Calculated properties

compound	symmetry	case	experimental value	functional	average volume per atom [Å^3/atom]
rhombohedral As₃Cd₄Rb	#166	+2% (0001) biaxial strain	unstrained As3Cd4Rb (R-3m): volume 26.70 Å³/atom (200 K, diffraction)	DFT (LDA)	25.9
Ge2BiSb3Te8	R3m	+0.5% biaxial strain in the (0001) plane	-	DFT-PBE	31.2
orthorhombic lithium nitridoferrate(III) (Li₃FeN₂)	#72	-	-	MACE-MPA-0 (machine-learned potential)	9.3
tetragonal ordered Ga₀.₅Al₀.₅Sb	#115	-	-	PET-OMat-S (machine-learned potential)	30.1
rock-salt titanium(III) nitride	-	-	volume 9.49 Å³/atom (diffraction)	DFT-PBEsol	9.4
monoclinic ordered W₀.₅Mo₀.₅Si₂	#3	+1.5% (001) biaxial strain	-	PET-OMat-S (machine-learned potential)	13.8
InGaS2	P-6m2	at 1 GPa	-	DFT (LDA)	22.2
cubic ordered Hf₀.₂₅Zr₀.₇₅N	#221	-	-	SevenNet-0 (machine-learned potential)	12.2